crystal, space group, case, functional, remark, result, experiment
Li₃NbO₄, I4/mmm, "biaxial ε∥ = +0.75%, (110) plane", PET-OMat-S+D3(BJ) (machine-learned potential), -, total energy per atom referenced to zero strain 0.755 meV atom⁻¹; avg. in-plane stress (+ = tension) 1.833 GPa, -
wurtz-stannite MgCu₂SiSe₄, -, -, B3LYP, -, theoretical VBM–CBM gap 2.47 eV, -
niggliite (PtSn), -, "biaxial ε∥ = +0.8%, (112̄0) plane", mBEEF, -, mean atomic volume 19.8 Å^3/atom, unstrained PtSn (P63/mmc): volume = 19.91 Å³/atom (diffraction)
BaAg₂PtSi, I4mm, -, PET-OMAD-S (machine-learned potential), -, enthalpy of formation -0.36 eV atom⁻¹, -
Mg2CdZnSeS3, Cm, -, r²SCAN, -, mean electronic dielectric constant ε∞ 4.717; directionally averaged long-wavelength refractive index 2.172, -
LiTiPdIn, F4̄3m, -, HSE06, -, theoretical min. direct gap 1.381 eV, -
wolframite InTaO₄, P2/c, "+1% (001) biaxial strain, out-of-plane dimension fixed", HSE06, without LO-TO splitting, maximum zone-center phonon frequency (no LO-TO splitting) 812 cm-1, "unstrained InTaO4 (P2/c): highest zone-centre phonon = 829 cm⁻¹ (powder, Raman scattering)"
YZr₃, P6₃/mmc, -, GGA-PBEsol, -, theoretical VBM–CBM gap 0.00 eV, -
ordered Ga₀.₄Al₀.₆As₀.₆Sb₀.₄, Imm2, -, GGA-PBEsol, -, longitudinal wave speed cL in a polycrystal 4.902 km s⁻¹; polycrystalline transverse sound velocity 2.779 km s⁻¹; Debye temperature from elastic constants 313.9 K, -
LuAl₂Si₂, P3̄m1, "biaxial ε∥ = +1.6%, (0001) plane", r2SCAN+SOC, -, DOS near EF (about ±0.2 eV) 0.267 states/eV per atom; total energy per atom referenced to zero strain 4.984 meV atom⁻¹; avg. in-plane stress (+ = tension) 2.517 GPa, -
ThSiSe, I4/mmm, +4.5% [110]/[001] shear strain, r2SCAN-L, -, DOS near EF (about ±0.2 eV) 0.131 states/eV per atom; total energy per atom referenced to zero strain 8.818 meV atom⁻¹; shear stress component 2.645 GPa, -
Pd3Zn, Pm-3m, "+1.5% biaxial strain in the (001) plane, other dimensions held", GGA-PBEsol, -, lowest Γ-point phonon frequency excluding acoustic modes (imaginary reported as negative) 128.2 cm-1, -
Ti2NiAu, P4mm, -1.2% biaxial strain in the (100) plane, HSE06, -, theoretical VBM–CBM gap 0.00 eV, -
Ti2W3CN4, P3m1, -, r2SCAN+rVV10, -, mean atomic volume 10.0 Å^3/atom, -
Cs4Au2SbP, Amm2, -, HSE06, doubtful: it includes the strain energy of another functional's geometry, alloy formation enthalpy from the Cmcm parent compounds Cs₂AuSb and Cs₂AuP -1.078 meV atom⁻¹, -
Sc₂HfN₂, Immm, -, mBEEF, -, DOS near EF (about ±0.2 eV) 0.487 states/eV per atom, -
SnSi2Ge3, I-4m2, -1% uniaxial strain along [001], LC-ωPBE, -, theoretical VBM–CBM gap 5.03 eV, -
Co₂C, Pnnm, uniaxial [100] strain of -1.2%, GGA-PBEsol, -, mean atomic volume 8.8 Å^3/atom, unstrained Co2C (Pnnm): volume = 9.38 Å³/atom (diffraction)
Sr2AgGa3, P-6m2, -, r²SCAN, -, electron-phonon resistivity at 300 K 51.2 uOhm cm, -
ZrPtNi₄, F4̄3m, at 5 GPa, HSE06, -, DOS near EF (about ±0.2 eV) 0.562 states/eV per atom, -
ordered In₀.₂₅Al₀.₇₅Bi, Cm, -, r²SCAN, -, enthalpy of formation -0.02 eV atom⁻¹, -
ordered Ga₀.₆₂₅In₀.₃₇₅Sb, P3m1, -, MACE-MPA-0 (machine-learned potential), -, mean atomic volume 32.1 Å^3/atom, -
BaCaMg, I4mm, "biaxial ε∥ = +1%, (110) plane", GGA-PBEsol, -, DOS near EF (about ±0.2 eV) 1.077 states/eV per atom; average Fermi velocity 3.221 10⁵ m/s; total energy per atom referenced to zero strain 1.084 meV atom⁻¹; avg. in-plane stress (+ = tension) 0.392 GPa, -
V₂Se₃, R3̄c, -, PET-OMat-S (machine-learned potential), not the ground state; without LO-TO splitting, maximum zone-center phonon frequency (no LO-TO splitting) 252 cm-1, -
Cd₂Mg₃ZnO₆, P1, -, r²SCAN, -, enthalpy of formation -2.07 eV atom⁻¹, -
InSe, C2/m, +0.75% biaxial strain in the (100) plane, optB88-vdW, doubtful: it relaxed to a cell whose proportions differ from the given one's by over 8%, mean atomic volume 27.8 Å^3/atom, -
MgSc₂Ru, P4/mmm, -, r²SCAN, -, mean atomic volume 20.2 Å^3/atom, -
LiPtH, P4/mmm, -, r2SCAN+SOC, -, enthalpy of formation -0.40 eV atom⁻¹, -
dolomite-type SrMgC₂O₆, -, -, SevenNet-l3i5 (machine-learned potential), -, arithmetic mean of the Voigt and Reuss shear moduli 34.60 GPa; VRH Young's modulus 90.76 GPa; single-crystal elastic constant C11 173.1 GPa; single-crystal elastic constant C12 65.15 GPa; single-crystal elastic constant C13 50.95 GPa; single-crystal elastic constant C33 88.15 GPa, -
Ti2Mo2Cu, I4/mmm, -, rMS-RPBEl, -, DOS near EF (about ±0.2 eV) 0.973 states/eV per atom, -
V5MoN6, P-62m, -, r²SCAN, -, basal-plane resistivity due to electron-phonon scattering at 300 K 10.96 uOhm cm; c-axis resistivity due to electron-phonon scattering at 300 K 11.53 uOhm cm; λ 0.080; electronic mean free path ℓ at 300 K 25.92 nm, -
CsRbTlInO₄, P2/m, -, r2SCAN+D4, doubtful, hole effective mass (harmonic mean over directions) 1.271 m_0, -